Compound & Symmetry & System & Functional & Remark & Result & expt. \\
\hline
O3-NaNiO2 & R-3m & - & DFT-PBEsol & - & ρ 4.849 g/cc; average nearest-neighbour interatomic distance 2.058 Å; cell length a 2.953 Å; lattice parameter c 15.47 Å; average of the 6 shortest interatomic distances from the Ni site 1.964 Å & a = 2.96, c = 15.77 Å (hexagonal, high-temperature form, above 220 C); NaNiO2 (monoclinic low-temperature form, C2/m): density = 4.72 g/cm³ \\
CaSrO4 & I422 & - & MACE-MPA-0 (machine-learned potential) & - & frequency of the lowest Γ-point optical mode (negative values denote imaginary frequencies) 155.6 cm⁻¹ & - \\
trigonal SbBN2 & P3m1 & - & PET-OMAD-S (machine-learned potential) & - & formation energy 0.28 eV per atom & - \\
alpha-SnO & P4/nmm & +3% biaxial strain in the (001) plane & PBE+D3(BJ) & - & volume per atom 18.1 Å^3/atom & unstrained SnO (P4/nmm): volume = 18.13 Å³/atom (296 K, diffraction) \\
orthorhombic Ti2N2O & Cmc21 & -2% biaxial strain in the (100) plane & DFT (r2SCAN) & - & volume per atom 16.0 Å^3/atom & - \\
RuNbN2 & P2/m & - & DFT-PBE & doubtful: it includes the strain energy of another functional's geometry & formation energy -0.17 eV per atom & - \\
cubic YCd3 & Fm-3m & - & DFT-PBEsol & - & volume per atom 21.9 Å^3/atom & volume = 25.45 Å³/atom (diffraction) \\
monoclinic TaNbAsP & Cm & -0.75% uniaxial strain along [010] & DFT-PBEsol & - & energy relative to the unstrained structure 0.723 meV/atom; tension-positive uniaxial stress -1.849 GPa & - \\